Computed values

- TlBr (Pm-3m), on the lattice of TlCl: HSE06@PBE calculated minimum direct band gap 1.849 eV; vs lab value: unstrained TlBr (CsCl structure, Pm-3m): smallest direct gap 3.02 eV (4.2 K, X6+ to X6-)
- ZrTaGe2Si2 (C2): DFT-PBE average DOS within approximately ±0.2 eV of the Fermi level 0.278 states/eV per atom
- WMoS2Se2, free-standing 2D crystal, isotropic in-plane strain of +3.2%: GFN1-xTB (tight binding) calculated minimum direct band gap 1.330 eV
- ordered Cd0.5Zn0.5S (P-4m2): PET-OMAD-S (machine-learned potential) atomic volume 22 Å³ per atom
- Al3As2Sb (Imm2): PET-MAD-S 1.6 (machine-learned potential) softest optical mode frequency at q = 0 (negative if unstable) 78.21 cm⁻¹
- BaSrTiZrO6 (Pmmm): DFT-PBEsol bulk modulus B0 172 GPa
- PtCu2 (C2/m): MACE-MPA-0 (machine-learned potential) atomic volume 13 Å³ per atom
- CuAu-ordered In0.5Ga0.5Sb (P-4m2), uniaxial strain ∥ [100]: -1.6%: DFT-PBEsol unit cell dimension c 6.381 Å, mass density 5.676 g/cm³, average nearest-neighbor distance 2.697 Å, minimum first-shell coordination distance d_min of Ga 2.661 Å, longest Ga bond length in the first coordination shell 2.674 Å, ⟨ε⊥⟩ 0.422 %
- BC2N (P2221), -2.4% isotropic strain within the (010) plane: DFT-PBE (remark: without LO-TO splitting) highest phonon wavenumber at q = 0 (without LO–TO splitting) 1273 cm⁻¹
- GeSi2P4 (P21/m), +1.2% isotropic strain within the (100) plane: DFT-PBEsol strain energy 2.102 meV atom⁻¹, average in-plane stress (tensile positive) 1.332 GPa
- CdSiCl6, free-standing 2D crystal: DFT-PBE (remark: without LO-TO splitting) highest phonon wavenumber at q = 0 (without LO–TO splitting) 440 cm⁻¹
- α-cristobalite SiO2, at 8 GPa: revPBE+D3 calculated band gap Eg 5.9 eV; vs lab value: SiO2 (amorphous, fused silica) at ambient pressure: band gap 9.0 eV (298 K)
- pyrochlore Cd2Re2O7: DFT-PBE net magnetic moment μ 0.1 μB/atom
- Si2N2O (Cmc21), +3% uniaxial strain along [010], other dimensions held: GLLB-SC calculated minimum direct band gap 7.647 eV
- MoReS2Se2, free-standing 2D crystal, isotropic in-plane strain of -0.8%: DFT-PBE average nearest-neighbor distance 2.436 Å, vertical distance between the top and bottom atoms 3.498 Å, minimum first-shell coordination distance d_min of Mo 2.404 Å, longest Mo bond length in the first coordination shell 2.594 Å
- CaCdF4 (P4/mmm), -1.6% isotropic strain within the (100) plane: PET-OMAD-S+D3(BJ) (machine-learned potential) strain energy 3.036 meV atom⁻¹, average in-plane stress (tensile positive) -2.424 GPa
- BaIn4Si3 (P4/mmm): PET-MAD-S 1.6 (machine-learned potential) (remark: doubtful: it relaxed to a cell whose proportions differ from the given one's by over 8%) softest optical mode frequency at q = 0 (negative if unstable) -46.67 cm⁻¹
- δ′-NbN (P63/mmc): RPBE average DOS within approximately ±0.2 eV of the Fermi level 0.215 states/eV per atom
- Sr2TiRuO6 (P4/mmm), -1.5% isotropic strain within the (001) plane: DFT-PBEsol unit cell dimension a 3.826 Å, unit cell dimension c 7.913 Å, mass density 6.024 g/cm³, average nearest-neighbor distance 2.079 Å, minimum first-shell coordination distance d_min of O 1.913 Å, longest O bond length in the first coordination shell 2.005 Å
- CdBr2, free-standing 2D crystal: HSE06@PBE electron affinity 3.6 eV
- La3ScO6 (Pm), on the lattice of La3YO6: PBEsol+U calculated band gap Eg 3.5 eV
- zinc-blende BP (F-43m), -1.5% biaxial strain in the (001) plane: DFT-PBEsol (remark: without LO-TO splitting) highest phonon wavenumber at q = 0 (without LO–TO splitting) 829 cm⁻¹; vs lab value: unstrained BP (zinc blende, F-43m): highest zone-centre phonon 794 cm⁻¹ (300 K, Raman scattering)
- Sr5Ge3H (I4/mcm): DFT-PBE enthalpy of formation -0.6 eV per atom
- La2O2S (P-3m1), with the lattice vectors of Ho2O2S: MACE-MPA-0 (machine-learned potential) softest optical mode frequency at q = 0 (negative if unstable) 120.0 cm⁻¹
- Li2PdIn (F-43m), uniaxial strain ∥ [111]: +2%: DFT-PBEsol calculated band gap Eg 0.0 eV
- Sb2S2Te (I4/mmm): PET-OMat-S (machine-learned potential) atomic volume 26 Å³ per atom
- ZrSi2CGe2 (Cm): PET-OMAD-S (machine-learned potential) enthalpy of formation 0.1 eV per atom
- Mg2CdZnS4 (P4mm): MACE-MPA-0 (machine-learned potential) softest optical mode frequency at q = 0 (negative if unstable) -64.78 cm⁻¹
- YAu4In (F-43m): PET-OMat-S (machine-learned potential) enthalpy of formation -0.5 eV per atom
- PtNi4CuAl6 (Pm): DFT-r2SCAN average DOS within approximately ±0.4 eV of the Fermi level 0.310 states/eV per atom
- HfTeO2, free-standing 2D crystal: DFT-PBE average nearest-neighbor distance 2.140 Å, vertical distance between the top and bottom atoms 6.048 Å, unit cell dimension a 3.362 Å, b-axis length 4.306 Å, mean distance d_avg of the 4 nearest atoms from the O site 2.249 Å
- MgPb (P4/mmm), +1.2% biaxial strain in the (001) plane: DFT (LDA) (remark: doubtful) strain energy 2.266 meV atom⁻¹